trigonal In2AlP3 (P3m1) | DFT (PBEsol) (remark: without LO-TO splitting) | highest zone-center phonon 426 cm-1
monoclinic BeCd4Zn3S8 (Pm) | MACE-MPA-0+D3(BJ) (machine-learned potential) | volume 21.4 Å³/atom
GeBi2S2Te2 (R3m) | optB86b-vdW | theoretical band gap 0.16 eV
Ni2In-type Mg2Sn (P63/mmc) | SevenNet-l3i5 (machine-learned potential) | volume 23.2 Å³/atom [observed: Mg2Sn (Fm-3m): volume 25.80 Å³/atom (diffraction)]